Calculated properties

1. beta-CsBiS2(100) surface: r²SCAN+rVV10 ionization energy 4.24 eV
2. ScAlCO in P6_3mc: r²SCAN, at 300 K with vibrations phonon-corrected volume V at 300 K from the r2SCAN meta-GGA 11.72 Å³/atom; vs experiment: ScAlCO (R-3m): volume = 11.55 Å³/atom (293 K, diffraction)
3. FeAsS in P21/c, (001) surface, no spin: DFT-r2SCAN surface energy σ 1.21 J m-2
4. Hf4TiN5 in R-3m: DFT-r2SCAN crystal density 12.33 g/cm^3, formation energy with respect to competing phases 44 meV per atom, cohesive energy 7.29 eV atom⁻¹, electronic DOS g(E_F) 0.33 per eV per atom
5. Fe5Ge2 in R-3m: r²SCAN+rVV10 net spin moment 1.74 Bohr magnetons per atom
6. TaRe in Pm-3m: DFT-r2SCAN shear modulus μ 160 GPa, E 407 GPa
7. Hg4Te3Se(100) surface in Pmn2_1: r²SCAN+rVV10 (remark: perhaps lowered by a distortion) surface energy σ 0.24 J m-2
8. SrIr3Ge2 in P6/mmm: DFT-r2SCAN ΔH_f -0.56 eV atom⁻¹
9. Li2InAlS4 in I-4: DFT-r2SCAN net spin moment 0.00 Bohr magnetons per atom
10. Li3Cu13(100) surface in Amm2: DFT-r2SCAN surface energy σ 1.31 J m-2
11. Hf2O in Pnnm: DFT-r2SCAN shear modulus μ 119 GPa, E 294 GPa
12. spinel magnesium cobaltite: DFT-r2SCAN crystal density 5.19 g/cm^3, formation energy with respect to competing phases -32 meV per atom, cohesive energy 5.06 eV atom⁻¹
13. BaSr2(PO4)2 in R-3m: DFT-r2SCAN net spin moment 0.00 Bohr magnetons per atom
14. Zr3V3C in Fd-3m: DFT-r2SCAN ΔH_f -0.23 eV atom⁻¹
15. Fe13Co2 in C2/m: DFT-r2SCAN V/N 11.6 Å³/atom
16. PbMn2O6 in P-31m: r²SCAN+U crystal density 7.11 g/cm^3, formation energy with respect to competing phases -30 meV per atom